r2SCAN+D3(BJ) run on trigonal B₂NP (space group #156), under 6 GPa finished: DOS within ~0.4 eV of EF = 0.229 states/eV per atom
PBE0@PBE run on Rb2GeS3 (space group C2/m), -1% biaxial strain in the (100) plane finished: calculated band gap Eg = 4.04 eV
PBE run on hexagonal ZrSiC₂ (space group #186) finished: electron band mass = 0.48 mₑ
PBE run on monoclinic ZrGeSi₄N₈ (space group #6) finished: lattice parameter a = 7.922 Å, lattice constant b = 3.030 Å, lattice parameter c = 7.957 Å, mass density = 3.831 g/cc, mean nearest-neighbour distance = 1.772 Å, β (conventional cell) = 118.2 deg
PET-MAD-S 1.6 (machine-learned potential) run on monoclinic silver plumbite (Ag₂PbO₂) (space group #15), uniaxial [100] strain of -2% finished: strain-induced change in total energy = 0.853 meV atom⁻¹, σ (uniaxial, tension positive) = -0.753 GPa
r2SCAN run on cubic platinum iridium silicide PtIrSi (space group #216), lattice parameters set to PtNiSi values finished: calculated band gap Eg = 0.00 eV
PBEsol run on willemite-II Si3N4 (space group I-43d) finished: lattice parameter a = 6.452 Å, mass density = 3.469 g/cc, mean nearest-neighbour distance = 1.746 Å [observed: Si3N4 (β, P63/m): density 3.2 g/cm³ (whisker)]
PBE run on tetragonal barium tin niobium oxide Ba₂SnNbO₆ (space group #123) finished: formation energy from the elements = -2.50 eV per atom
PBE+D3(BJ) run on epsilon-gallium telluride finished: calculated Eg^dir = 0.425 eV [observed: GaTe (P63/mmc): smallest direct gap 1.45 eV (film, optical transmission)]
optB88-vdW run on tetragonal calcium lead telluride CaPbTe₂ (space group #123), +0.8% biaxial strain parallel to (001) finished: electron band mass = 0.14 mₑ
PET-MAD-S 1.6 (machine-learned potential) run on trigonal Cd₃SeTe₂ (space group #156), under uniaxial strain of -3.6% in the [0001] direction, other dimensions fixed (remark: without LO-TO splitting) finished: maximum zone-center phonon frequency (no LO-TO splitting) = 185 cm^-1
MACE-MPA-0 (machine-learned potential) run on orthorhombic Fe₇Pt intermetallic (space group #65) finished: polycrystalline shear modulus in the Voigt-Reuss-Hill approximation = 79.20 GPa, Hill-averaged Young's modulus = 209.9 GPa, Poisson's ratio (Hill) = 0.325, polycrystalline longitudinal elastic wave velocity vl = 5.617 km/s, S-wave velocity of the polycrystalline material = 2.858 km/s, ΘD (elastic) = 410.4 K
LDA run on monoclinic beryllium cobalt oxide Be₅CoO₆ (space group #8) (remark: not the ground state) finished: formation energy from the elements = -2.60 eV per atom
PBE run on KTlI2 (space group P-3m1) finished: hole conductivity effective mass (directional harmonic mean) = 1.227 mₑ, polycrystalline shear modulus in the Voigt-Reuss-Hill approximation = 5.39 GPa, Hill-averaged Young's modulus = 14.12 GPa, second-order elastic constant C11 = 16.81 GPa, second-order elastic constant C12 = 9.70 GPa
PET-OMAD-S (machine-learned potential) run on rhombohedral tungsten tin sulfide WSn₃S₈ (space group #166), -0.8% biaxial strain parallel to (0001) finished: strain-induced change in total energy = 0.598 meV atom⁻¹, average in-plane normal stress (+ tensile, − compressive) = -0.534 GPa
r2SCAN run on TaNbAs2 (space group Imm2) finished: lattice parameter a = 3.442 Å, lattice constant b = 3.456 Å, lattice parameter c = 11.76 Å, mass density = 10.06 g/cc, mean nearest-neighbour distance = 2.618 Å, minimum first-shell distance around Nb = 2.619 Å
HSE06 run on rhombohedral zinc scandium aluminum oxide Zn₂ScAl₃O₈ (space group #166), -0.8% biaxial strain parallel to (0001) finished: calculated Eg^dir = 5.452 eV
PBEsol run on GeBi₂Te₄, isolated sheet, isotropic in-plane strain of -1% (remark: doubtful) finished: ionization energy = 5.11 eV
PBEsol run on theta-dinickel silicide finished: formation energy from the elements = -0.59 eV per atom [observed: Ni2Si (Pnma): formation enthalpy -140.7 kJ/mol (298 K)]
LDA run on thallium iodide (TlI), isolated sheet (remark: without LO-TO splitting) finished: maximum zone-center phonon frequency (no LO-TO splitting) = 93 cm^-1
PET-OMat-S (machine-learned potential) run on MgZnO2 (space group Pmmn), +2% biaxial strain in the (010) plane finished: cell volume per atom = 10.1 Å^3/atom
PBE run on orthorhombic copper indium diselenide (CuInSe₂) (space group #31), +1% biaxial strain parallel to (010) finished: longest Se–neighbour distance in the first coordination sphere = 2.719 Å, strain component in the direction normal to (010) = -0.800 %
GW (G₀W₀@PBE) run on orthorhombic Al₃As₂Sb (space group #44), uniaxial [100] strain of +2.4% finished: calculated band gap Eg = 1.66 eV
PBE run on wurtzite InSb (space group P63mc), started as Cmc21 finished: cell volume per atom = 36.5 Å^3/atom [observed: InSb (F-43m): volume 34.12 Å³/atom (diffraction)]
PBE+D3(BJ) run on monoclinic ordered MoS₀.₅Se₀.₇₅Te₀.₇₅ (space group #6), uniaxial [100] strain of -0.75% finished: lattice parameter a = 5.904 Å, lattice constant b = 3.311 Å, lattice parameter c = 12.81 Å, mass density = 7.088 g/cc, mean nearest-neighbour distance = 2.554 Å, minimum first-shell distance around Se = 2.515 Å
PBE run on TiBiRu2O6 (space group R3) finished: DOS within ~0.2 eV of EF = 0.521 states/eV per atom, spin polarization around the Fermi energy = -72.01 %, largest local spin magnetic moment μ_spin = 0.390 Bohr magnetons
LDA run on rhombohedral NaYAsBr (space group #160), -2% biaxial strain parallel to (0001) (remark: without LO-TO splitting) finished: maximum zone-center phonon frequency (no LO-TO splitting) = 221 cm^-1
PET-OMat-S (machine-learned potential) run on RuCo5Ni (space group Cm) finished: cell volume per atom = 11.3 Å^3/atom
LDA run on orthorhombic CsHgSbSe₃ (space group #36), (100)-plane biaxial strain: +2%, cell clamped out of plane finished: electron band mass = 0.22 mₑ
PBEsol run on orthorhombic strontium bismuth niobium oxide Sr₂BiNbO₆ (space group #25) (remark: doubtful) finished: hole conductivity effective mass (directional harmonic mean) = 1.138 mₑ
PBEsol run on monoclinic ordered NaSbTe₀.₅Se₁.₅ (space group #6), (001)-plane biaxial strain: -3%, cell clamped out of plane finished: calculated Eg^dir = 1.013 eV
PET-OMat-S (machine-learned potential) run on MnFeCo2Ni4 (space group C2/m), -3.6% uniaxial strain along [001] finished: strain-induced change in total energy = 12.34 meV atom⁻¹, σ (uniaxial, tension positive) = -10.55 GPa